{"formula": "MgInSc₂Ni", "sg": "Cmcm, #63", "xc": "hybrid DFT (HSE06)", "volume per atom [Å³ per atom]": 19.8}
{"formula": "Hf2ZrGa3", "sg": "Cmmm", "case": "+1.5% biaxial strain in the (001) plane", "xc": "DFT-PBEsol", "electronic density of states near the Fermi level (within about 0.2 eV) [states/eV per atom]": 0.690, "strain energy [meV per atom]": 4.604, "average in-plane stress (tensile positive) [GPa]": 2.663}
{"formula": "Pt₂Cu", "sg": "I4/mmm, #139", "xc": "BEEF-vdW", "lowest optical phonon frequency at Γ (imaginary shown as negative) [1/cm]": 88.72}
{"formula": "MnHfH₆", "sg": "R-3m, #166", "xc": "DFT (r2SCAN)", "calculated energy gap [eV]": 0.00}
{"formula": "nickel pyroarsenate", "sg": "C2/m, #12", "case": "under an applied pressure of 15 GPa", "xc": "DFT (r2SCAN)", "net magnetization [μB per atom]": 0.36}
{"formula": "Cs₂SCl₄IBr", "sg": "I4mm, #107", "xc": "hybrid DFT (HSE06)", "calculated energy gap [eV]": 2.15}
{"formula": "Ca₃PtO₄", "sg": "I4/mmm, #139", "xc": "MACE-MPA-0 (machine-learned potential)", "remark": "without LO-TO splitting", "highest optical phonon frequency at Γ [1/cm]": 653}
{"formula": "Sc₂SSe₂", "sg": "R-3m, #166", "xc": "r²SCAN+D3(BJ)", "average electron effective mass [m₀]": 0.58}
{"formula": "Be2Zn3Se5", "sg": "R3m", "xc": "hybrid DFT (HSE06)", "calculated energy gap [eV]": 3.07}
{"formula": "gamma-tellurium dioxide", "sg": "P2₁2₁2₁, #19", "case": "-3.6% strain along the [100] axis, no transverse cell relaxation", "xc": "DFT-PBEsol", "calculated smallest valence-to-conduction band gap at the same k-point [eV]": 3.012, "experimental value": "unstrained TeO2 (alpha-TeO2 (paratellurite), P41212): smallest direct gap 3.79 eV (powder, diffuse reflectance spectroscopy)"}
{"formula": "InGa₃As₃Sb", "sg": "P3m1, #156", "xc": "PET-MAD-S 1.6 (machine-learned potential)", "elastic stiffness coefficient c44 [GPa]": 27.30, "Hill-averaged Poisson ratio": 0.260, "empirical-model Hv [GPa]": 4.966, "polycrystalline longitudinal sound velocity [km s⁻¹]": 4.329, "polycrystalline transverse sound velocity [km s⁻¹]": 2.467, "Debye temperature from elastic constants [K]": 276.4}
{"formula": "VRh", "sg": "P2/m, #10", "case": "(001) plane strained biaxially by -1%", "xc": "DFT-PBEsol", "remark": "without LO-TO splitting", "highest optical phonon frequency at Γ [1/cm]": 305}
{"formula": "EuAs₂O₄I", "sg": "P4/mmm, #123", "xc": "MACE-MPA-0 (machine-learned potential)", "formation energy per atom [eV per atom]": -1.51}
{"formula": "A15 niobium stannide", "sg": "Pm-3n, #223", "case": "+2% strain applied along the [111] axis", "xc": "hybrid DFT (HSE06)", "calculated energy gap [eV]": 0.00, "experimental value": "unstrained Nb3Sn (A15, Pm-3n): band gap 0 eV (a metal, no gap)"}
{"formula": "Cu4SiGeS4Te2", "sg": "Cm", "xc": "MACE-MPA-0 (machine-learned potential)", "B_0 [GPa]": 55}
{"formula": "Cs₃At₂IBr₃Cl₃", "sg": "Cm, #8", "xc": "PET-MAD-S 1.6+D3(BJ) (machine-learned potential)", "formation energy per atom [eV per atom]": -1.42}